compound & space group & method & volume per atom [Å^3/atom] & lab value \\
\hline
LiCdBO3 & P-6 & r²SCAN & 10.8 & volume 10.88 Å³/atom (diffraction) \\
trigonal InSiAsO6 & P312, No. 149 & r²SCAN & 10.0 & - \\
trigonal lithium zirconium fluoride (Li2ZrF6) & P-31m, No. 162 & r2SCAN+rVV10 & 10.8 & volume 11.09 Å³/atom (diffraction) \\
Bi2ZnO4 & Pbcn & r2SCAN+D4 & 16.1 & - \\
trigonal In2Ge3Te3O18 & P-3c1, No. 165 & r²SCAN & 11.8 & - \\
hexagonal strontium manganese iron oxide (Sr2MnFeO6) & P-6m2, No. 187 & r2SCAN+U & 11.9 & - \\
orthorhombic manganese iron gallium germanide (Mn4Fe5Ga2Ge3) & Cmmm, No. 65 & r²SCAN & 13.2 & - \\
rhombohedral potassium copper germanide (KCu4Ge2) & R-3m, No. 166 & r²SCAN & 18.0 & - \\
trigonal calcium beryllium arsenide (CaBe2As2) & P-3m1, No. 164 & r2SCAN+rVV10 & 17.5 & - \\
orthorhombic intermetallic Pt3In8 & Cmmm, No. 65 & PBE & 23.5 & - \\
rhombohedral intermetallic Cu3CdZnIn & R3m, No. 160 & r²SCAN & 14.8 & - \\
CsCl-type ScPt & - & r2SCAN+rVV10 & 17.5 & volume 17.45 Å³/atom (diffraction) \\
YHfRh2 & Cmcm & r2SCAN+rVV10 & 18.9 & - \\
Hf4CS & P63/mmc & r²SCAN & 17.7 & - \\
monoclinic thallium bismuth oxide (TlBiO2) & P21/m, No. 11 & r2SCAN+rVV10 & 20.0 & - \\
rhombohedral barium uranium oxide (BaUO4) & R-3m, No. 166 & r2SCAN+rVV10 & 14.8 & - \\